Simulation summary

With optPBE-vdW, we obtain for the (100) surface of tetragonal Ba2MgF6 (I4/mmm, no. 139) (4.0 Å film) an ionization energy of 8.2 eV.
With DFT (PBEsol), we obtain for the (100) surface of tetragonal Ag3AsS4 (I-42m, no. 121) (14.1 Å film) an E_surf of 0.4 J/m^2.
With DFT-LDA, we obtain for the (10-10) surface of Ti2AlN MAX phase (10.3 Å film) a mean density of states in a window of roughly ±0.2 eV centred on EF of 0.763 states/eV per atom.
With r2SCAN meta-GGA, we obtain for BaMgPt2Zn (I-4m2) a lattice parameter along the a axis of 4.316 angstrom and a c-axis length of 11.61 angstrom.
With HSE06 hybrid DFT, we obtain for trigonal KGeVCl6 (P312, no. 149) a formation energy from the elements of -1.5 eV/atom.
Calculations on the (001) surface of orthorhombic Sc2CuSe (Cmcm, no. 63) (11.6 Å film) with HSE06 hybrid DFT yield a calculated bandgap energy of 0.0 eV.
Calculations on a neutral C interstitial in InAuCuBi (P3m1) (36-atom cell, from the pure elements) with r2SCAN+SOC (remark: doubtful: it includes the strain energy of another functional's geometry) yield an energy of formation of 4.0 eV.
Calculations on the (100) surface of orthorhombic Pd3In (Pmmn, no. 59) (4.6 Å film) with mBEEF yield a mean density of states in a window of roughly ±0.2 eV centred on EF of 0.556 states/eV per atom.
Calculations on neutral interstitial S in trigonal CoS2O6F2 (P-3, no. 147) (33-atom cell) with HSE06 hybrid DFT yield a calculated largest gap near EF of 4.485 eV, a calculated HOMO-LUMO gap of 4.485 eV, a net magnetic moment of the simulation cell (spin only) of 9 μ_B and a largest on-site spin moment of 2.715 μ_B.
Calculations on O on the N site in triclinic In5AlNP5 (P1, no. 1) (1 in 4) with optB86b-vdW (remark: doubtful: it includes the strain energy of another functional's geometry) yield a ΔE_sub of -2.6 eV.
With DFT (PBEsol), we obtain for EuH2C2O6 (Amm2) a largest on-site spin moment of 6.111 μ_B.
Calculations on triclinic ScSb5Se3Te6 (P1, no. 1) with r2SCAN+D3(BJ) yield a lattice parameter along the a axis of 4.151 angstrom, a lattice constant b of 11.07 angstrom and a c-axis length of 11.25 angstrom.
Calculations on tetragonal V2Fe3Al (P4/mmm, no. 123) with DFT (PBEsol) yield an elastic stiffness constant C13 of 152.7 GPa, an elastic stiffness constant C33 of 377.6 GPa, an elastic stiffness constant C44 of 112.0 GPa, a largest on-site spin moment of 0.842 μ_B, a Poisson's ratio (Voigt–Reuss–Hill average) of 0.288 and a longitudinal acoustic velocity (polycrystalline average) of 7.252 km s⁻¹.
Calculations on Hg2PoTe (P4/mmm) with HSE06 hybrid DFT yield a mean density of states in a window of roughly ±0.4 eV centred on EF of 0.448 states/eV per atom and a mixing energy relative to HgPo and HgTe in the Fm-3m structure of 4.786 meV/atom.
With MVS, we obtain for the (11-20) surface of rhombohedral B4PAs2Sb (R3m, no. 160) (6.8 Å film) an electron affinity of 4.7 eV.
Calculations on C on the B site (next to 1 As and 3 P) in rhombohedral B7P2As3Sb2 (R3m, no. 160) (1 in 28) with r2SCAN meta-GGA yield a lattice parameter along the a axis of 3.433 angstrom, a c-axis length of 58.76 angstrom, an average bond length at the dopant site (4 nearest neighbors) of 2.076 angstrom and a relative change in volume per atom of -0.350 %.
Calculations on orthorhombic ordered Al0.75In0.25O (Amm2, no. 38) with DFT (PBEsol) yield an electron effective mass m* of 0.99 m₀.
With DFT (PBEsol), we obtain for Ge on the Ga site in tetragonal ScRu2Ga2 (P4/mbm, no. 127) (1 in 12) a ΔE_sub of 0.0 eV.
Calculations on hexagonal Ca5Mg (P-62m, no. 189) with DFT (PBEsol) yield a mean density of states in a window of roughly ±0.4 eV centred on EF of 1.202 states/eV per atom.
With SevenNet-0 (machine-learned potential), we obtain for the (10-10) surface of hexagonal MgIrGe (P-62m, no. 189) (22.8 Å film) an E_surf of 1.1 J/m^2.
With HSE06 hybrid DFT, we obtain for K on the Cs site (site 2 of 2) in trigonal Cs3As2Cl9 (P-3m1, no. 164) (11.1% K) a calculated largest gap near EF of 3.435 eV and a calculated HOMO-LUMO gap of 3.435 eV.
Calculations on the (11-20) surface of rhombohedral Sc2InS (R-3m, no. 166) (3.5 Å film) with HSE06 hybrid DFT yield a mean density of states in a window of roughly ±0.2 eV centred on EF of 0.597 states/eV per atom.
With revTPSS, we obtain for Sn on the As site (next to 1 Al and 3 Ga) in trigonal InGaAlAs3 (P3m1, no. 156) (1 in 12) a ΔE_sub of 1.5 eV.
With DFT (PBEsol), we obtain for the (001) surface of monoclinic V6Mo2Mn (C2/m, no. 12) (12.6 Å film) an electron work function of 3.6 eV.
Calculations on neutral antisite Sc on the Al sublattice in orthorhombic ScGaAlN3 (Cmc21, no. 36) (24-atom cell, from the pure elements) with optB86b-vdW (remark: doubtful: it includes the strain energy of another functional's geometry) yield an energy of formation of 0.0 eV.
With r2SCAN meta-GGA, we obtain for a neutral Te vacancy in AgAlSnTe4 (I-4) (35-atom cell) a calculated largest gap near EF of 0.582 eV and a calculated HOMO-LUMO gap of 0.582 eV.
With r2SCAN meta-GGA, we obtain for Pd (Fm-3m) an atomic volume of 15 Å^3/atom. When Pd (Fm-3m) is measured, the volume is 14.75 Å³/atom (diffraction).
With DFT-LDA, we obtain for a neutral Cu vacancy in a sheet of CuI (36-atom cell, I-rich) (remark: doubtful: it includes the strain energy of another functional's geometry) an energy of formation of -0.8 eV.
Calculations on a slab cut parallel to the (0001) plane of Co (about 10 Å thick, with Rh for the outermost Co) with DFT (PBEsol) yield an electron work function of 5.4 eV.
Calculations on tetragonal Hg4Ag4Pd (I4/mmm, no. 139) with OFR2 (remark: doubtful: it includes the strain energy of another functional's geometry) yield a mixing energy relative to Hg4Ag5 and Hg4Pd5 in the I4/mmm structure of -11.43 meV/atom.
With DFT (PBEsol), we obtain for the (010) surface of orthorhombic YAlO3 (Pmc21, no. 26) (11.3 Å film) an electron affinity of 2.5 eV.
With DFT (PBEsol), we obtain for the (010) surface of BaAgSbSe3 (P21/m) (10.6 Å film) an E_surf of 0.5 J/m^2.